When magnesium oxide in Fm-3m (at a pressure of 5 GPa) is calculated with rigid-ion Morse (force field), the cell volume per atom is 9.3 Å^3/atom. In experiments on MgO (Fm-3m) at ambient pressure, the volume is 9.34 Å³/atom (diffraction).

When B4CoFe7 in Amm2 (at a pressure of 2.5 GPa) is calculated with optB86b-vdW, the calculated electronic band gap is 0.00 eV.